Crystal	Symmetry	System	Functional	Remark	Calculated band gap Eg [eV]	measured
Pd₂WNbSi₂	P2₁/m	(010)-oriented surface, slab thickness = 7.4 Å	GGA-PBEsol	-	0.00	-
KRuTeO6	P312	(11-20) surface, 10.4 Å film	HSE	not the ground state	1.34	-
Ca2MgNi2	Immm	-	r²SCAN	-	0.00	-
AgRhSr₄	C2/c	(010)-oriented surface, slab thickness = 14.4 Å	GGA-PBEsol	-	0.00	-
W₆Ta	R-3	-	HSE	-	0.00	-
SnInI₃	R-3	(11-20)-oriented surface, slab thickness = 8.0 Å	HSE	-	2.53	-
Ta₂Hf₂CN₃	P-3m1	(11-20)-oriented surface, slab thickness = 4.6 Å	r²SCAN	-	0.00	-
PtTe₂	P6₃mc	-	LDA (VWN)	-	0.00	PtTe2 (1T monolayer, P-3m1): band gap = 0.51 eV (monolayer, film, scanning tunneling spectroscopy)
SrInN	P4/nmm	(100) surface, 3.8 Å film	GGA-PBEsol	-	0.67	-
La2Pd5Pt3Al6	Pm	-	WC	-	0.00	-
Co₃W	I4/mmm	(100)-oriented surface, slab thickness = 7.1 Å	GGA-PBEsol	-	0.00	-
InMg₂SrGe	I4mm	-	MVS	-	0.00	-
Zn₂MgS₂Te	Imm2	-	r²SCAN+D4	-	1.68	-
Cd2ZnTe3	C2	(100) surface, 20.2 Å film	r²SCAN+D4	-	1.64	-
Ge₄P₅N₃	R3	-	TASK	-	0.00	-
SrAg2Zn	R3m	(11-20) surface, 9.1 Å film	r²SCAN+rVV10	-	0.00	-